When Cd<sub>5</sub>S<sub>4</sub>Se [R3m, #160] is calculated with PBEsol, the calculated band gap is 0.7 eV. When a sheet of PbO [P4/nmm] (1 layer) is calculated with rVV10, the calculated minimum direct band gap is 2.496 eV. As measured, bulk PbO (P4/nmm) has a smallest direct gap of 2.84 eV (300 K, optical absorption).